{"formula": "Y2Sc4GaN7", "sg": "R3m", "xc": "DFT (PBE)", "volume per atom [A^3/atom]": 12.2}
{"formula": "Sn4Te3Se", "case": "two-dimensional crystal", "xc": "HSEsol", "calculated minimum direct energy gap [eV]": 1.142}
{"formula": "InAlN2", "sg": "P-6m2", "case": "P = 16 GPa", "xc": "GW (G₀W₀@PBE)", "calculated band gap [eV]": 2.00, "measured": "Al0.5In0.5N (alloy, wurtzite, P63mc): optical gap 2.56 eV (film, sputtered on sapphire, degenerate n-type 10^20-10^21 cm-3, Burstein-Moss shifted)"}
{"formula": "HfPdGe", "sg": "P4/nmm", "xc": "DFT (PBE)", "mean density of states in a window of roughly ±0.2 eV centred on EF [states/eV per atom]": 0.738}
{"formula": "Sn4S2Se3Te3", "sg": "P3m1", "xc": "vdW-DF-cx", "remark": "doubtful: it relaxed to a cell whose proportions differ from the given one's by over 8%", "formation energy [eV per atom]": -0.32}
{"formula": "MnBr2", "sg": "C2/m", "case": "+1.6% isotropic strain within the (001) plane", "xc": "MS2", "maximum spin magnetic moment on a single atom [Bohr magnetons]": 4.486, "measured": "unstrained MnBr2 (trigonal, P-3m1): ordered moment 5 μB (for Mn, 1.35 K)"}
{"formula": "WMoS4", "sg": "R3m", "xc": "r2SCAN+rVV10", "calculated minimum direct energy gap [eV]": 1.683, "measured": "Mo0.5W0.5S2 (alloy, P63/mmc): smallest direct gap 1.86 eV (300 K, A exciton transition energy, exciton binding not added)"}
{"formula": "Co3Ni2Ru", "sg": "P-3m1", "xc": "DFT (PBE)", "net magnetization [Bohr magnetons per atom]": 1.03}
{"formula": "Ag6AlSn", "sg": "Pmm2", "xc": "DFT-LDA", "volume per atom [A^3/atom]": 16.6}
{"formula": "A15 V3Si", "sg": "Pm-3n", "xc": "DFT (PBEsol)", "volume per atom [A^3/atom]": 12.6, "measured": "volume 13.15 Å³/atom (diffraction)"}
{"formula": "Ga2AlN3", "sg": "P3m1", "case": "at 12 GPa", "xc": "GLLB-SC", "electron band mass [m0]": 0.28}
{"formula": "CsNaClI", "sg": "R3m", "xc": "PET-OMAD-S (machine-learned potential)", "elastic tensor component C44 [GPa]": 8.96, "νH": 0.350, "speed of sound (longitudinal, polycrystalline) [km/s]": 2.370, "polycrystalline transverse sound velocity [km/s]": 1.139, "Debye temperature ΘD from the average sound velocity [K]": 115.1}